Ba2ZrTiO6 [P4/mmm] / LDA / calculated Eg 2.14 eV; vs observed: Ba2ZrTiO6 (alloy, Pm-3m): band gap 3.3 eV (diffuse reflectance)
Ge₃N₄ [I4̄3d], N-site C, 12.5% C doping / PBE / a 6.922 Å / average nearest-neighbor distance at the 3-coordinate dopant site 1.914 Å / relative change in mean atomic volume 2.071 %